| crystal | symmetry | case | method | average volume per atom [Å3/atom] | lab value |
|---|---|---|---|---|---|
| Ge₃N₄ | I4̄3d | at p = 4 GPa | GGA-PBEsol | 11 | - |
| LaScO₃ | P3m1 | - | SCAN | 14 | LaScO3 (Pnma): volume 13.31 Å³/atom (diffraction) |
| rock-salt YBi | - | - | GGA-PBEsol | 30 | - |
| BAlNP | R3m | under biaxial strain of +2% in the (0001) plane | GGA-PBEsol | 12 | - |
| In₃GaAl₂As₆ | P3m1 | - | PET-OMAD-S (machine-learned potential) | 26 | - |
| In₂Al₄NP₅ | Cm | +1.5% uniaxial deformation along [100] | PET-OMat-S (machine-learned potential) | 21 | - |
| Mn₂CoO₃ | Immm | under biaxial strain of -2.4% in the (001) plane | rigid-ion Morse (force field) | 10 | - |
| CaSrHf₂O₆ | P4/mmm | at p = 2.5 GPa | optB88-vdW | 14 | - |
| Zr₂As₂S | P6₃/mmc | - | PET-MAD-S 1.6 (machine-learned potential) | 22 | - |
| β-Zn₂V₂O₇ | C2/m | -1.2% uniaxial deformation along [100] | DFT-LDA | 12 | unstrained Zn2V2O7 (C2/m): volume 12.71 Å³/atom (diffraction) |
| Li₂CuSb | Fm3̄m | - | vdW-DF-cx | 16 | - |
| YZnPO | R-3m | - | GGA-PBEsol | 16 | - |